DFT results

trigonal IrScCaO₆ (P3̄1c), at a temperature of 600 K | r²SCAN | frequency below which heat is carried (50%) 56 cm-1 | frequency below which heat is carried (90%) 173 cm-1
monoclinic Mg₂P₂Se₆ (C2/m), at a temperature of 600 K | r2SCAN+rVV10 | median speed (heat carriers along the best direction) 2.2 km/s | median lifetime (heat carriers along the best direction) 9.1 ps
orthorhombic gadolinium tritelluride (GdTe₃) (Cmcm) | PBEsol | current weighted mean free path at 300 K 15 nm | size of the currents spin polarisation 0.0 %
tetragonal InAgGeS₄ (I4̄) | r2SCAN and r2SCAN+rVV10 | highest polar longitudinal frequency 411 cm-1
monoclinic InYLa₂O₆ (P2₁/c) | r²SCAN | vibrational free energy (50 K) 52 meV/atom | vibrational free energy (100 K) 49 meV/atom | vibrational free energy (200 K) 37 meV/atom | vibrational free energy (298 K) 16 meV/atom | vibrational free energy (600 K) -87 meV/atom | vibrational free energy (1000 K) -281 meV/atom
monoclinic Au₂CaGeSe₂S₂ (C2) | r²SCAN (remark: signs depend on the cell's orientation) | second-harmonic coefficient (d16) -17.1 pm/V | second-harmonic coefficient (d23) 10.1 pm/V | second-harmonic coefficient (d22) -5.17 pm/V | second-harmonic coefficient (d14) 0.80 pm/V
orthorhombic SnIn₂O₅ (Cmcm) | r²SCAN | rms displacement along one axis at 0 K (In) 0.033 Å | rms displacement along one axis at 0 K (Sn) 0.030 Å | rms displacement along one axis at 0 K (O) 0.058 Å
trigonal MnZnSe₂ (P3m1) | r²SCAN | percent change of axes for 1 percent of volume (a) 0.37 | percent change of axes for 1 percent of volume (c) 0.26
6H-AlCaSi | r²SCAN | rms displacement along one axis at 0 K (Ca) 0.054 Å | rms displacement along one axis at 0 K (Al) 0.063 Å | rms displacement along one axis at 0 K (Si) 0.056 Å
triclinic C₁₂H₂₆Cl₂N₂O₂ (P1̄) | r2SCAN+rVV10 | mean phonon frequency (C) 843 cm-1 | mean phonon frequency (H) 1712 cm-1 | mean phonon frequency (O) 459 cm-1 | mean phonon frequency (N) 804 cm-1 | mean phonon frequency (Cl) 127 cm-1
monoclinic SrFe₃P₄O₁₄ (P2₁/c) | r2SCAN+U | percent change of axes for 1 percent of volume (a) 0.36 | percent change of axes for 1 percent of volume (b) 0.44 | percent change of axes for 1 percent of volume (c) 0.26
Rh2O3(II)-type ferric oxide (Pbcn) | HSE06 | electronic permittivity 6.34 | refractive index 2.52 | birefringence 0.122 | reflectance below the gap 0.186 | electronic polarisability 7.54 Å³ per formula unit; vs experiment: Fe2O3 (R-3c): electronic permittivity = 7 (single crystal, in the basal plane, infrared reflectivity), refractive index = 3.01 (at 589 nm, 298 K); Fe2O3 (hematite, R-3c): size of the birefringence = 0.28 (at 589 nm, approximate)